Relaxed structures from a DFT study of Re on Ta's site in Ta3N5 (Cmcm)

They can include metastable forms and reference structures, such as a clean host or a free molecule. Learned potentials proposed many of the starting structures, and made any amorphous part.

A periodic cell (N50ReTa29, charge +2), relaxed in r2SCAN with forces of up to 0.16 eV/Å left:
80
Lattice="0 -10.2616 0 0 0 10.2984 -9.6807 -5.1308 0" pbc="T T T"
Ta -7.747 -11.622 0.602
Ta -3.88 -11.638 0.621
Ta -9.672 -6.524 0.615
Ta -5.79 -6.504 0.612
Ta -1.92 -6.483 0.587
N -5.832 -12.221 0.786
N -7.739 -7.088 0.763
N -3.846 -7.091 0.8
N -0.004 -7.136 0.794
N -1.94 -1.962 0.761
N -7.77 -9.773 1.219
N -3.892 -9.787 1.222
N -5.811 -4.654 1.222
N -1.914 -4.644 1.219
N -0.005 -9.748 1.29
N -7.848 -12.775 2.567
Ta -7.762 -8.252 2.57
Ta -3.907 -8.263 2.57
Re -0.031 -8.335 2.571
N -1.835 -7.674 2.571
N -5.813 -7.614 2.573
Ta -5.835 -3.132 2.571
Ta -1.956 -3.116 2.573
N -3.889 -2.475 2.572
N -0.007 -2.401 2.571
N -9.68 -14.878 3.86
N -7.773 -9.773 3.932
N -3.873 -9.787 3.925
N -5.799 -4.653 3.924
N -1.898 -4.645 3.928
N -3.846 -7.091 4.341
N -0.003 -7.14 4.347
N -5.836 -12.223 4.353
N -7.741 -7.083 4.38
N -1.941 -1.966 4.382
Ta -7.754 -11.623 4.544
Ta -3.884 -11.638 4.526
Ta -9.673 -6.517 4.529
Ta -5.795 -6.502 4.535
Ta -1.925 -6.486 4.561
Ta -9.677 -13.986 5.807
Ta -7.74 -8.879 5.766
Ta -3.87 -8.903 5.758
Ta -5.805 -3.764 5.758
Ta -1.933 -3.737 5.759
N -7.741 -13.409 5.904
N -9.672 -8.255 5.9
N -5.795 -8.285 5.904
N -1.929 -8.283 5.903
N -3.872 -3.158 5.907
N -9.677 -5.593 6.343
N -7.746 -10.739 6.372
N -3.881 -10.745 6.368
N -5.803 -5.611 6.37
N -1.931 -5.608 6.373
N -9.674 -13.003 7.723
N -5.804 -12.954 7.723
Ta -7.707 -12.27 7.721
Ta -3.857 -12.274 7.723
N -7.739 -7.818 7.723
N -3.859 -7.825 7.722
Ta -9.663 -7.117 7.724
Ta -5.79 -7.141 7.723
Ta -1.947 -7.141 7.722
N -1.919 -2.688 7.722
N -7.753 -10.739 9.07
N -3.865 -10.746 9.074
N -9.674 -5.591 9.098
N -5.792 -5.612 9.074
N -1.919 -5.608 9.07
N -7.743 -13.411 9.546
N -9.673 -8.255 9.548
N -5.797 -8.288 9.542
N -1.931 -8.284 9.544
N -3.873 -3.159 9.54
Ta -9.679 -13.983 9.638
Ta -7.74 -8.881 9.676
Ta -3.871 -8.902 9.684
Ta -5.807 -3.764 9.682
Ta -1.936 -3.737 9.68

A periodic cell (N50ReTa29, atomic moments summing to 1.8 μB), relaxed in r2SCAN with forces of up to 0.15 eV/Å left:
80
Lattice="0 -10.2616 0 0 0 10.2984 -9.6807 -5.1308 0" pbc="T T T"
Ta -7.758 -11.634 0.617
Ta -3.875 -11.636 0.625
Ta -9.673 -6.494 0.621
Ta -5.796 -6.506 0.622
Ta -1.913 -6.501 0.613
N 0 -7.095 0.746
N -5.82 -12.231 0.771
N -7.741 -7.092 0.761
N -3.86 -7.098 0.773
N -1.937 -1.962 0.763
N -9.665 -14.901 1.236
N -7.748 -9.776 1.22
N -3.877 -9.781 1.225
N -5.808 -4.652 1.224
N -1.935 -4.646 1.222
N -7.794 -12.724 2.573
Re -0.019 -8.331 2.566
Ta -7.755 -8.249 2.572
Ta -3.864 -8.248 2.572
N -5.8 -7.579 2.572
N -1.885 -7.603 2.571
Ta -5.844 -3.12 2.572
Ta -1.947 -3.114 2.574
N -3.884 -2.437 2.573
N -0.001 -2.447 2.57
N -9.671 -14.903 3.91
N -7.74 -9.775 3.924
N -3.868 -9.781 3.922
N -5.805 -4.651 3.923
N -1.936 -4.646 3.924
N -5.821 -12.231 4.372
N -7.742 -7.093 4.38
N -3.861 -7.099 4.371
N -0.002 -7.095 4.395
N -1.938 -1.965 4.381
Ta -7.762 -11.633 4.529
Ta -3.88 -11.637 4.521
Ta -9.676 -6.492 4.529
Ta -5.799 -6.505 4.526
Ta -1.916 -6.499 4.535
Ta -9.679 -14.006 5.776
Ta -7.742 -8.889 5.761
Ta -3.87 -8.894 5.759
Ta -5.807 -3.762 5.761
Ta -1.934 -3.753 5.761
N -7.741 -13.419 5.913
N -9.676 -8.283 5.907
N -5.802 -8.288 5.908
N -1.933 -8.29 5.914
N -3.872 -3.157 5.907
N -7.749 -10.74 6.371
N -3.879 -10.742 6.369
N -5.803 -5.612 6.37
N -1.932 -5.609 6.37
N -0.003 -0.475 6.367
N -9.677 -12.966 7.723
N -5.803 -12.955 7.723
Ta -7.723 -12.272 7.724
Ta -3.86 -12.272 7.723
N -7.741 -7.821 7.723
N -3.868 -7.823 7.723
Ta -9.669 -7.14 7.724
Ta -5.795 -7.144 7.723
Ta -1.935 -7.142 7.723
N -1.931 -2.693 7.721
N -7.747 -10.74 9.07
N -3.872 -10.743 9.073
N -5.798 -5.613 9.073
N -1.93 -5.609 9.07
N -0.006 -0.474 9.078
N -7.74 -13.421 9.532
N -9.679 -8.282 9.541
N -5.804 -8.29 9.539
N -1.935 -8.29 9.535
N -3.872 -3.158 9.54
Ta -7.748 -8.887 9.681
Ta -3.874 -8.893 9.682
Ta -0.001 -8.873 9.655
Ta -5.809 -3.762 9.681
Ta -1.937 -3.755 9.683

A periodic cell (N50ReTa29, charge -2), relaxed in r2SCAN with forces of up to 0.15 eV/Å left:
80
Lattice="0 -10.2616 0 0 0 10.2984 -9.6807 -5.1308 0" pbc="T T T"
Ta -7.769 -11.642 0.592
Ta -3.875 -11.633 0.61
Ta -5.797 -6.504 0.611
Ta -1.902 -6.516 0.594
Ta 0 -1.295 0.682
N -9.679 -12.204 0.781
N -5.813 -12.233 0.752
N -7.743 -7.083 0.76
N -3.867 -7.101 0.752
N -1.938 -1.952 0.759
N -7.731 -9.781 1.211
N -3.884 -9.782 1.214
N -5.786 -4.65 1.212
N -1.954 -4.651 1.207
N -0.001 -9.716 1.267
N -0.004 -2.504 2.546
N -7.753 -12.71 2.558
Ta -7.771 -8.248 2.551
Ta -3.872 -8.249 2.571
N -5.806 -7.569 2.561
N -1.925 -7.587 2.56
Ta -5.821 -3.116 2.561
Ta -1.934 -3.118 2.552
N -3.875 -2.429 2.56
Re -0.001 -8.288 2.792
N -0.001 -9.896 3.801
N -7.734 -9.785 3.905
N -3.883 -9.798 3.905
N -5.814 -4.666 3.906
N -1.951 -4.658 3.901
N -5.782 -12.268 4.393
Ta -7.757 -11.664 4.436
N -7.752 -7.105 4.378
N -3.897 -7.132 4.393
Ta -1.908 -6.535 4.43
N -1.929 -1.979 4.38
Ta -3.865 -11.651 4.521
Ta -5.812 -6.523 4.52
N -9.676 -12.028 4.635
Ta -9.676 -6.521 4.621
Ta -0.001 -8.872 5.574
Ta -5.801 -3.773 5.742
Ta -7.742 -8.947 5.757
Ta -3.877 -8.902 5.752
Ta -1.946 -3.814 5.753
N -7.74 -13.449 5.879
N -9.679 -8.355 5.924
N -5.814 -8.303 5.907
N -1.934 -8.33 5.868
N -3.863 -3.178 5.912
N -7.636 -10.764 6.363
N -3.873 -10.757 6.362
N -9.67 -5.605 6.423
N -5.796 -5.626 6.363
N -2.037 -5.637 6.356
N -5.802 -12.984 7.708
N -9.678 -12.936 7.717
Ta -7.745 -12.288 7.681
Ta -3.857 -12.288 7.716
N -3.871 -7.859 7.704
N -7.743 -7.824 7.72
Ta -5.798 -7.159 7.709
Ta -1.905 -7.156 7.679
Ta -9.669 -7.128 7.718
N -1.93 -2.693 7.72
N -1.913 -5.615 9.05
N -7.761 -10.744 9.053
N -3.871 -10.743 9.059
N -5.807 -5.614 9.06
N -0.003 -0.47 9.125
N -7.738 -13.418 9.527
N -9.679 -8.297 9.543
N -5.808 -8.291 9.531
N -1.941 -8.282 9.525
N -3.867 -3.16 9.532
Ta -7.766 -8.888 9.672
Ta -3.875 -8.886 9.668
Ta -0.002 -8.869 9.692
Ta -5.81 -3.758 9.662
Ta -1.919 -3.763 9.67

A periodic cell (N50ReTa29, charge -2, atomic moments summing to 1.8 μB), relaxed in r2SCAN with forces of up to 0.12 eV/Å left:
80
Lattice="0 -10.2616 0 0 0 10.2984 -9.6807 -5.1308 0" pbc="T T T"
Ta -7.764 -11.644 0.632
Ta -3.87 -11.634 0.622
Ta -5.798 -6.505 0.627
Ta -1.905 -6.521 0.637
Ta -9.678 -6.458 0.662
N -9.678 -12.211 0.791
N -5.811 -12.238 0.759
N -7.741 -7.093 0.759
N -3.87 -7.108 0.752
N -1.939 -1.958 0.759
N -9.678 -14.874 1.223
N -7.733 -9.78 1.227
N -3.883 -9.783 1.221
N -5.799 -4.651 1.222
N -1.947 -4.65 1.224
N -0.003 -2.501 2.548
N -7.731 -12.706 2.592
Ta -3.874 -8.25 2.575
Ta -7.769 -8.24 2.573
N -1.955 -7.571 2.585
N -5.805 -7.536 2.57
Ta -5.827 -3.117 2.572
Ta -1.941 -3.112 2.573
N -3.872 -2.408 2.571
Re -0.004 -8.296 2.666
N -0.01 -9.873 3.787
N -7.684 -9.764 3.922
N -3.88 -9.785 3.922
N -5.801 -4.652 3.923
N -2.001 -4.636 3.92
N -5.793 -12.239 4.391
N -7.746 -7.101 4.393
N -3.889 -7.109 4.394
N 0.001 -6.938 4.399
N -1.934 -1.974 4.393
Ta -7.737 -11.62 4.518
Ta -3.867 -11.637 4.526
Ta -5.813 -6.504 4.524
Ta -1.939 -6.49 4.513
Ta -9.679 -6.473 4.61
Ta -9.679 -14.016 5.567
Ta -7.739 -8.896 5.763
Ta -3.864 -8.892 5.762
Ta -5.809 -3.761 5.761
Ta -1.938 -3.765 5.763
N -7.751 -13.423 5.874
N -9.678 -8.341 5.919
N -5.8 -8.294 5.917
N -1.921 -8.299 5.876
N -3.873 -3.161 5.916
N -7.717 -10.743 6.377
N -3.865 -10.744 6.376
N -9.673 -5.583 6.429
N -5.814 -5.613 6.376
N -1.957 -5.617 6.373
N -5.812 -12.971 7.715
N -9.675 -12.94 7.726
Ta -7.757 -12.282 7.713
Ta -3.862 -12.281 7.726
N -7.738 -7.823 7.725
N -3.861 -7.842 7.717
Ta -5.793 -7.15 7.724
Ta -1.893 -7.152 7.714
Ta -9.668 -7.124 7.707
N -1.935 -2.695 7.722
N -7.76 -10.749 9.076
N -3.876 -10.743 9.067
N -5.799 -5.613 9.069
N -1.916 -5.619 9.073
N -0.001 -0.484 9.095
N -7.739 -13.42 9.535
N -9.68 -8.297 9.546
N -5.807 -8.295 9.536
N -1.935 -8.288 9.536
N -3.869 -3.163 9.535
Ta -7.763 -8.893 9.687
Ta -3.874 -8.887 9.677
Ta 0 -8.899 9.669
Ta -5.812 -3.761 9.678
Ta -1.924 -3.768 9.685

A periodic cell (N50ReTa29, charge -4), relaxed in r2SCAN with forces of up to 0.14 eV/Å left:
80
Lattice="0 -10.2616 0 0 0 10.2984 -9.6807 -5.1308 0" pbc="T T T"
Ta -7.755 -11.635 0.618
Ta -3.854 -11.627 0.612
Ta -5.795 -6.501 0.621
Ta -1.904 -6.514 0.636
N -3.878 -7.106 0.739
Ta -9.673 -6.404 0.712
N -9.671 -12.162 0.791
N -5.79 -12.233 0.757
N -7.741 -7.077 0.776
N -1.927 -1.938 0.778
N -7.702 -9.774 1.229
N -3.888 -9.781 1.225
N -5.791 -4.649 1.226
N -1.958 -4.642 1.224
N -0.002 -9.685 1.285
N -1.983 -7.52 2.537
N -7.699 -12.683 2.553
Ta -3.879 -8.256 2.59
Ta -7.771 -8.236 2.577
N -9.677 -7.623 2.557
N -5.802 -7.533 2.57
Ta -5.805 -3.118 2.574
Ta -1.926 -3.107 2.586
N -3.857 -2.416 2.573
Re -9.677 -13.355 2.868
N -9.66 -15.032 3.808
N -7.744 -9.799 3.908
N -3.888 -9.798 3.921
N -5.786 -4.664 3.923
N -1.94 -4.665 3.906
N -5.768 -12.268 4.42
Ta -7.758 -11.691 4.426
N -7.738 -7.125 4.391
N -3.902 -7.144 4.421
Ta -1.903 -6.556 4.426
N -1.924 -1.982 4.396
Ta -3.852 -11.648 4.527
Ta -5.814 -6.521 4.523
N -9.675 -11.985 4.692
Ta -9.668 -6.481 4.667
Ta -0.003 -8.863 5.534
Ta -7.742 -8.951 5.75
Ta -3.871 -8.907 5.781
Ta -5.796 -3.776 5.761
Ta -1.935 -3.819 5.758
N -7.729 -13.447 5.896
N -5.817 -8.306 5.925
N -1.94 -8.33 5.894
N -3.853 -3.182 5.927
N -9.672 -8.369 5.954
N -7.609 -10.76 6.379
N -3.866 -10.763 6.383
N -5.81 -5.625 6.386
N -2.047 -5.634 6.37
N -9.662 -5.599 6.46
N -5.793 -12.981 7.727
N -9.672 -12.899 7.74
Ta -7.742 -12.282 7.677
Ta -3.842 -12.293 7.728
N -3.879 -7.869 7.723
Ta -5.808 -7.159 7.715
Ta -1.893 -7.151 7.691
Ta -9.661 -7.117 7.726
N -1.925 -2.706 7.74
N -7.741 -7.839 7.752
N -7.749 -10.738 9.068
N -3.845 -10.739 9.069
N -5.811 -5.609 9.071
N -1.928 -5.608 9.058
N -0.001 -0.461 9.147
N -7.729 -13.409 9.545
N -5.811 -8.292 9.546
N -1.937 -8.272 9.541
N -3.859 -3.161 9.547
N -9.677 -8.288 9.572
Ta -9.678 -13.995 9.727
Ta -7.764 -8.89 9.683
Ta -3.874 -8.869 9.681
Ta -5.81 -3.751 9.679
Ta -1.913 -3.769 9.683

A periodic cell (N50ReTa29, charge -3, atomic moments summing to 0.9 μB), relaxed in r2SCAN with forces of up to 0.18 eV/Å left:
80
Lattice="0 -10.2616 0 0 0 10.2984 -9.6807 -5.1308 0" pbc="T T T"
Ta -7.758 -11.648 0.596
Ta -3.862 -11.634 0.599
Ta -5.802 -6.506 0.606
Ta -1.908 -6.524 0.604
N -5.798 -12.238 0.738
N -3.879 -7.11 0.73
Ta -9.678 -6.41 0.68
N -9.677 -12.195 0.777
N -7.745 -7.087 0.755
N -1.93 -1.95 0.755
N -7.722 -9.785 1.208
N -3.889 -9.787 1.206
N -5.786 -4.654 1.205
N -1.957 -4.653 1.202
N -0.003 -9.704 1.266
N -7.709 -12.703 2.544
N -1.977 -7.559 2.537
N -0.001 -2.503 2.541
Ta -3.886 -8.26 2.569
Ta -7.776 -8.247 2.553
N -5.81 -7.551 2.553
Ta -5.806 -3.123 2.556
Ta -1.928 -3.118 2.555
N -3.863 -2.425 2.552
Re -9.68 -13.379 2.809
N -9.671 -15.031 3.799
N -7.736 -9.8 3.895
N -3.892 -9.806 3.902
N -5.8 -4.672 3.903
N -1.948 -4.667 3.89
N -5.771 -12.275 4.396
Ta -7.757 -11.689 4.41
N -7.745 -7.127 4.374
N -3.906 -7.144 4.398
Ta -1.907 -6.556 4.402
N -1.928 -1.989 4.377
Ta -3.858 -11.658 4.515
Ta -5.817 -6.527 4.512
Ta -9.676 -6.498 4.624
N -9.676 -12.01 4.658
Ta -0.003 -8.875 5.544
Ta -7.745 -8.958 5.742
Ta -5.799 -3.778 5.737
Ta -1.941 -3.826 5.742
Ta -3.877 -8.907 5.75
N -7.735 -13.454 5.873
N -9.677 -8.371 5.928
N -5.816 -8.313 5.906
N -1.938 -8.334 5.864
N -3.859 -3.188 5.91
N -7.623 -10.77 6.36
N -3.865 -10.764 6.359
N -9.668 -5.607 6.429
N -5.807 -5.631 6.361
N -2.046 -5.643 6.352
N -5.799 -12.988 7.704
N -9.676 -12.93 7.722
Ta -7.743 -12.289 7.667
Ta -3.848 -12.295 7.708
N -3.874 -7.866 7.701
N -7.742 -7.833 7.72
Ta -5.804 -7.165 7.7
Ta -1.901 -7.156 7.671
Ta -9.667 -7.13 7.705
N -1.928 -2.701 7.715
N -3.858 -10.747 9.05
N -1.919 -5.618 9.044
N -7.754 -10.748 9.052
N -5.811 -5.617 9.052
N -0.001 -0.471 9.123
N -7.733 -13.42 9.525
N -9.678 -8.303 9.537
N -5.811 -8.298 9.525
N -1.941 -8.282 9.522
N -3.862 -3.166 9.525
Ta -7.768 -8.894 9.668
Ta -3.876 -8.885 9.662
Ta 0 -8.868 9.691
Ta -5.81 -3.76 9.656
Ta -1.915 -3.771 9.665

A periodic cell (N50ReTa29, charge -1, atomic moments summing to 2.7 μB), relaxed in r2SCAN with forces of up to 0.14 eV/Å left:
80
Lattice="0 -10.2616 0 0 0 10.2984 -9.6807 -5.1308 0" pbc="T T T"
Ta -7.748 -11.64 0.633
Ta -3.867 -11.635 0.62
Ta -9.677 -6.475 0.621
Ta -5.803 -6.504 0.624
Ta -1.924 -6.513 0.639
N -9.679 -12.208 0.768
N -5.803 -12.234 0.756
N -7.743 -7.103 0.756
N -3.878 -7.106 0.751
N -1.934 -1.965 0.758
N -7.737 -9.779 1.225
N -3.877 -9.783 1.221
N -0.001 -9.772 1.221
N -5.804 -4.651 1.221
N -1.947 -4.647 1.224
N -7.725 -12.702 2.573
Ta -3.875 -8.253 2.572
Re -0.003 -8.28 2.575
Ta -7.759 -8.24 2.57
N -1.962 -7.56 2.572
N -5.809 -7.546 2.572
Ta -5.825 -3.119 2.571
Ta -1.945 -3.109 2.57
N -3.869 -2.42 2.572
N -0.001 -2.449 2.57
N -9.678 -14.907 3.924
N -7.721 -9.777 3.92
N -3.882 -9.783 3.926
N -5.8 -4.651 3.926
N -1.954 -4.644 3.921
N -5.804 -12.236 4.388
N -7.744 -7.104 4.386
N -3.879 -7.107 4.391
N 0 -7.07 4.378
N -1.936 -1.966 4.383
Ta -7.749 -11.636 4.515
Ta -3.87 -11.635 4.527
Ta -5.807 -6.503 4.525
Ta -1.929 -6.507 4.509
Ta 0.001 -1.348 4.532
Ta -7.746 -8.896 5.758
Ta -3.871 -8.892 5.763
Ta 0.001 -8.885 5.753
Ta -5.807 -3.762 5.762
Ta -1.932 -3.768 5.759
N -7.74 -13.419 5.907
N -9.678 -8.294 5.91
N -5.806 -8.296 5.914
N -1.934 -8.286 5.907
N -3.867 -3.163 5.912
N -7.754 -10.746 6.369
N -3.865 -10.744 6.374
N -5.812 -5.613 6.374
N -1.929 -5.615 6.369
N -0.002 -0.475 6.378
N -9.677 -12.961 7.723
N -5.804 -12.955 7.721
Ta -7.734 -12.275 7.723
Ta -3.855 -12.277 7.723
N -7.741 -7.83 7.722
N -3.867 -7.826 7.723
Ta -9.668 -7.148 7.723
Ta -5.798 -7.148 7.724
Ta -1.921 -7.144 7.724
N -1.932 -2.699 7.722
N -7.744 -10.746 9.075
N -3.866 -10.743 9.068
N -9.676 -5.609 9.066
N -5.809 -5.613 9.069
N -1.929 -5.615 9.075
N -7.741 -13.42 9.537
N -9.679 -8.294 9.535
N -5.807 -8.297 9.534
N -1.935 -8.287 9.538
N -3.869 -3.164 9.535
Ta -7.75 -8.894 9.683
Ta -3.874 -8.89 9.68
Ta -0.002 -8.888 9.683
Ta -5.811 -3.761 9.68
Ta -1.934 -3.767 9.682

A periodic cell (N50ReTa29, charge +1, atomic moments summing to 0.9 μB), relaxed in r2SCAN with forces of up to 0.31 eV/Å left:
80
Lattice="0 -10.2616 0 0 0 10.2984 -9.6807 -5.1308 0" pbc="T T T"
Ta -7.737 -11.62 0.611
Ta -3.876 -11.634 0.621
Ta -9.679 -6.519 0.619
Ta -5.801 -6.502 0.619
Ta -1.939 -6.489 0.615
N -5.822 -12.223 0.77
N -7.742 -7.092 0.765
N -3.86 -7.092 0.774
N -0.001 -7.133 0.798
N -1.94 -1.962 0.764
N -7.757 -9.774 1.222
N -3.873 -9.78 1.225
N -5.812 -4.649 1.225
N -1.931 -4.643 1.223
N -9.679 -14.893 1.292
Re -0.007 -8.303 2.536
N -7.806 -12.74 2.568
Ta -3.865 -8.253 2.572
Ta -7.75 -8.239 2.578
N -5.804 -7.583 2.573
N -1.883 -7.603 2.567
Ta -5.841 -3.124 2.574
Ta -1.955 -3.107 2.578
N -3.89 -2.446 2.574
N -0.006 -2.416 2.573
N -7.755 -9.78 3.923
N -3.864 -9.781 3.923
N -0.001 -9.768 3.874
N -5.809 -4.65 3.924
N -1.919 -4.647 3.923
N -0.004 -7.157 4.318
N -5.829 -12.224 4.374
N -7.743 -7.099 4.382
N -3.859 -7.094 4.37
N -1.942 -1.966 4.383
Ta -7.75 -11.629 4.533
Ta -3.88 -11.635 4.526
Ta -5.803 -6.503 4.528
Ta -1.934 -6.497 4.53
Ta -0.001 -1.365 4.525
Ta -9.678 -14.012 5.759
Ta -7.742 -8.885 5.764
Ta -3.865 -8.896 5.761
Ta -5.809 -3.762 5.764
Ta -1.931 -3.754 5.764
N -7.746 -13.418 5.909
N -9.674 -8.275 5.911
N -5.799 -8.291 5.909
N -1.926 -8.285 5.909
N -3.87 -3.161 5.909
N -7.764 -10.746 6.368
N -3.878 -10.743 6.371
N -9.679 -5.603 6.355
N -5.806 -5.612 6.37
N -1.92 -5.613 6.368
N -9.674 -13.001 7.73
N -5.806 -12.952 7.724
Ta -7.722 -12.276 7.722
Ta -3.858 -12.275 7.722
N -7.74 -7.822 7.725
N -3.858 -7.819 7.725
Ta -9.664 -7.131 7.721
Ta -5.79 -7.144 7.722
Ta -1.931 -7.143 7.721
N -1.923 -2.691 7.724
N -7.753 -10.739 9.069
N -3.87 -10.744 9.073
N -9.678 -5.597 9.101
N -5.799 -5.613 9.072
N -1.914 -5.609 9.071
N -7.743 -13.418 9.545
N -9.676 -8.267 9.548
N -5.801 -8.289 9.54
N -1.931 -8.287 9.546
N -3.871 -3.16 9.54
Ta -7.743 -8.883 9.676
Ta -3.871 -8.896 9.682
Ta 0 -8.86 9.65
Ta -5.809 -3.764 9.682
Ta -1.937 -3.752 9.678

A periodic cell (N50ReTa29, charge +2), relaxed in r2SCAN with forces of up to 0.35 eV/Å left:
80
Lattice="0 -10.2616 0 0 0 10.2984 -9.6807 -5.1308 0" pbc="T T T"
Ta -7.722 -11.628 0.613
Ta -3.873 -11.626 0.607
Ta -9.68 -6.485 0.628
Ta -5.805 -6.495 0.605
Ta -1.961 -6.497 0.617
N -0.004 -7.086 0.749
N -5.806 -12.235 0.759
N -7.751 -7.104 0.767
N -3.88 -7.105 0.758
N -1.933 -1.971 0.766
N -7.712 -9.776 1.227
N -3.852 -9.78 1.218
N -0.001 -9.768 1.242
N -5.831 -4.649 1.218
N -1.974 -4.644 1.226
Ta -0.01 -8.183 2.511
N -7.75 -12.685 2.562
Ta -3.871 -8.256 2.58
Ta -7.709 -8.247 2.57
N -5.8 -7.577 2.581
N -1.943 -7.548 2.564
Ta -5.834 -3.125 2.576
Ta -1.992 -3.115 2.57
N -3.892 -2.448 2.581
N -0.004 -2.389 2.605
N -7.755 -9.768 3.928
N -3.879 -9.792 3.923
N -5.808 -4.661 3.921
N -1.918 -4.635 3.925
N -9.669 -14.873 3.992
N -5.842 -12.256 4.41
N -7.733 -7.093 4.395
N -3.845 -7.124 4.413
N -0.002 -7.108 4.361
Ta -9.679 -6.583 4.419
N -1.953 -1.957 4.394
Ta -7.771 -11.611 4.52
Ta -3.904 -11.638 4.532
Ta -5.775 -6.507 4.528
Ta -1.908 -6.478 4.516
Re -0.002 -9.01 5.735
Ta -7.739 -8.873 5.779
Ta -3.859 -8.906 5.774
Ta -5.824 -3.776 5.77
Ta -1.941 -3.745 5.781
N -7.839 -13.495 5.904
N -1.832 -8.365 5.892
N -5.796 -8.323 5.913
N -9.677 -8.165 5.897
N -3.877 -3.193 5.91
N -3.874 -10.758 6.371
N -7.786 -10.746 6.36
N -5.815 -5.629 6.369
N -1.9 -5.616 6.359
N -0.004 -0.359 6.472
N -9.673 -12.972 7.717
N -5.833 -12.964 7.688
Ta -7.753 -12.259 7.73
Ta -3.877 -12.291 7.721
N -7.734 -7.829 7.724
N -3.832 -7.833 7.687
Ta -5.773 -7.159 7.72
Ta -1.894 -7.123 7.73
N -1.932 -2.7 7.72
Ta -9.663 -7.182 7.808
N -3.867 -10.752 9.067
N -7.74 -10.737 9.069
N -9.677 -5.613 9.073
N -5.805 -5.621 9.066
N -1.926 -5.606 9.068
N -7.748 -13.41 9.539
N -9.677 -8.295 9.54
N -5.791 -8.299 9.527
N -1.927 -8.28 9.538
N -3.883 -3.168 9.527
Ta -7.719 -8.891 9.686
Ta -3.857 -8.898 9.675
Ta -0.001 -8.872 9.672
Ta -5.821 -3.767 9.674
Ta -1.959 -3.758 9.687

A periodic cell (N50ReTa29, atomic moments summing to 1.9 μB), relaxed in r2SCAN with forces of up to 0.14 eV/Å left:
80
Lattice="0 -10.2616 0 0 0 10.2984 -9.6807 -5.1308 0" pbc="T T T"
Ta -7.733 -11.629 0.616
Ta -3.869 -11.628 0.612
Ta -9.677 -6.491 0.627
Ta -5.804 -6.498 0.615
Ta -1.938 -6.498 0.619
N -9.68 -12.221 0.757
N -5.803 -12.23 0.759
N -7.746 -7.098 0.76
N -3.875 -7.099 0.758
N -1.935 -1.969 0.76
N -7.74 -9.775 1.222
N -3.871 -9.778 1.221
N -0.005 -9.774 1.238
N -5.812 -4.647 1.223
N -1.943 -4.644 1.223
Ta -0.012 -8.221 2.544
N -7.744 -12.685 2.567
Ta -7.753 -8.244 2.575
Ta -3.883 -8.247 2.576
N -5.807 -7.567 2.575
N -1.94 -7.556 2.565
Ta -5.821 -3.113 2.578
Ta -1.948 -3.11 2.577
N -3.877 -2.433 2.577
N -0.001 -2.43 2.582
N -9.676 -14.906 3.929
N -7.746 -9.777 3.922
N -3.867 -9.784 3.921
N -5.819 -4.655 3.921
N -1.939 -4.645 3.921
N -5.82 -12.244 4.397
N -7.74 -7.104 4.394
N -3.861 -7.111 4.394
N -0.001 -7.091 4.371
N -1.94 -1.973 4.395
Ta -7.757 -11.628 4.526
Ta -3.876 -11.635 4.53
Ta -9.671 -6.511 4.539
Ta -5.795 -6.502 4.532
Ta -1.92 -6.492 4.525
Re -0.008 -8.932 5.716
Ta -7.738 -8.895 5.771
Ta -3.846 -8.893 5.772
Ta -5.841 -3.763 5.772
Ta -1.945 -3.76 5.774
N -7.795 -13.447 5.91
N -9.678 -8.294 5.91
N -5.794 -8.311 5.914
N -1.88 -8.323 5.909
N -3.882 -3.174 5.909
N -7.74 -10.753 6.37
N -3.865 -10.749 6.37
N -9.666 -5.603 6.383
N -5.809 -5.62 6.37
N -1.934 -5.624 6.367
N -5.822 -12.965 7.708
Ta -7.755 -12.275 7.729
Ta -3.871 -12.285 7.714
N -7.738 -7.825 7.717
N -3.853 -7.831 7.709
Ta -5.789 -7.156 7.719
Ta -9.668 -7.146 7.728
Ta -1.9 -7.14 7.735
N -1.937 -2.695 7.715
N -9.677 -12.95 7.755
N -7.745 -10.738 9.073
N -3.872 -10.746 9.069
N -9.679 -5.613 9.079
N -5.803 -5.615 9.069
N -1.929 -5.608 9.072
N -7.741 -13.42 9.549
N -5.804 -8.292 9.531
N -1.936 -8.289 9.549
N -3.875 -3.162 9.529
N 0 -3.155 9.532
Ta -7.747 -8.886 9.681
Ta -3.871 -8.893 9.675
Ta -0.002 -8.893 9.659
Ta -5.814 -3.764 9.678
Ta -1.941 -3.755 9.682
